Na2TlInI4 (space group P2/m) by MACE-MPA-0 (machine-learned potential) (remark: without LO-TO splitting) => highest phonon wavenumber at q = 0 (without LO–TO splitting) 124 cm^-1
tetragonal BaMgZnGa2 (space group I-4m2), [110] axis strained uniaxially by -1% by r²SCAN (remark: without LO-TO splitting) => highest phonon wavenumber at q = 0 (without LO–TO splitting) 231 cm^-1
MgAg2SiS4 (space group I-42m) by PET-OMat-S+D3(BJ) (machine-learned potential) (remark: without LO-TO splitting) => highest phonon wavenumber at q = 0 (without LO–TO splitting) 505 cm^-1
CrB-type zirconium monosilicide by AM05 (remark: without LO-TO splitting) => highest phonon wavenumber at q = 0 (without LO–TO splitting) 419 cm^-1
tetragonal Ta2CoRu5 (space group I4/mmm), external pressure of 1.5 GPa by GGA-PBEsol (remark: without LO-TO splitting) => highest phonon wavenumber at q = 0 (without LO–TO splitting) 260 cm^-1
PtCu3Ag2 (space group P-3m1) by MACE-MPA-0 (machine-learned potential) (remark: without LO-TO splitting) => highest phonon wavenumber at q = 0 (without LO–TO splitting) 206 cm^-1
InAl2NAs2 (space group Imm2), -0.75% biaxial strain in the (100) plane by PET-OMat-S (machine-learned potential) (remark: without LO-TO splitting) => highest phonon wavenumber at q = 0 (without LO–TO splitting) 709 cm^-1
tetragonal Ti2CuSn (space group P4/mmm) by r²SCAN (remark: without LO-TO splitting) => highest phonon wavenumber at q = 0 (without LO–TO splitting) 304 cm^-1
tetragonal Zn2GeTe4 (space group I-42m), under uniaxial strain of +1.5% in the [100] direction, other dimensions fixed by r²SCAN (remark: without LO-TO splitting) => highest phonon wavenumber at q = 0 (without LO–TO splitting) 222 cm^-1
tetragonal CdSnZn2Te4 (space group I-4), [001] axis strained uniaxially by -1.5% by PET-OMat-S (machine-learned potential) (remark: without LO-TO splitting) => highest phonon wavenumber at q = 0 (without LO–TO splitting) 161 cm^-1
orthorhombic CsHg2 (space group Imma) by HSE (remark: doubtful: it relaxed to a cell whose proportions differ from the given one's by over 8%; without LO-TO splitting) => highest phonon wavenumber at q = 0 (without LO–TO splitting) 58 cm^-1
trigonal SrMn2Bi2 (space group P-3m1) by r²SCAN (remark: not the ground state; without LO-TO splitting) => highest phonon wavenumber at q = 0 (without LO–TO splitting) 165 cm^-1
trigonal In2ZrF6 (space group P-3m1), -1.2% biaxial strain parallel to (0001) by rVV10 (remark: without LO-TO splitting) => highest phonon wavenumber at q = 0 (without LO–TO splitting) 548 cm^-1
Bi2Te3-type indium sesquitelluride, [0001] axis strained uniaxially by +1.2% by HSE06+D3(BJ) (remark: without LO-TO splitting) => highest phonon wavenumber at q = 0 (without LO–TO splitting) 161 cm^-1
YHgO6I (space group P312) by MACE-MPA-0 (machine-learned potential) (remark: without LO-TO splitting) => highest phonon wavenumber at q = 0 (without LO–TO splitting) 656 cm^-1
orthorhombic LaScS3 (space group Cmcm) by GGA-PBEsol (remark: without LO-TO splitting) => highest phonon wavenumber at q = 0 (without LO–TO splitting) 358 cm^-1
monoclinic Ti2Mo2C3 (space group C2/m), biaxially strained by +2.25% in the (001) plane, cell otherwise fixed by GGA-PBEsol (remark: without LO-TO splitting) => highest phonon wavenumber at q = 0 (without LO–TO splitting) 703 cm^-1
c-boron nitride by LDA (remark: without LO-TO splitting) => highest phonon wavenumber at q = 0 (without LO–TO splitting) 1077 cm^-1 [experiment: highest zone-centre phonon 1056 cm⁻¹ (zinc blende (cubic), Raman scattering)]
monoclinic Be2Si2PSb3 (space group C2) by HSE (remark: without LO-TO splitting) => highest phonon wavenumber at q = 0 (without LO–TO splitting) 566 cm^-1
CaLaRhPt (space group Amm2) by r²SCAN (remark: without LO-TO splitting) => highest phonon wavenumber at q = 0 (without LO–TO splitting) 186 cm^-1
Lu2Al2GaN5 (space group R-3m), -2.4% uniaxial strain along [1-100] by r²SCAN (remark: without LO-TO splitting) => highest phonon wavenumber at q = 0 (without LO–TO splitting) 742 cm^-1
cubic MgHfPtZn (space group F-43m), +1.5% biaxial strain parallel to (001) by GGA-PBEsol (remark: without LO-TO splitting) => highest phonon wavenumber at q = 0 (without LO–TO splitting) 278 cm^-1
B2 CoGa, [001] axis strained uniaxially by -1% by r²SCAN (remark: without LO-TO splitting) => highest phonon wavenumber at q = 0 (without LO–TO splitting) 247 cm^-1
Li3MoO3F3 (space group R3), -2% biaxial strain in the (0001) plane by r²SCAN (remark: without LO-TO splitting) => highest phonon wavenumber at q = 0 (without LO–TO splitting) 949 cm^-1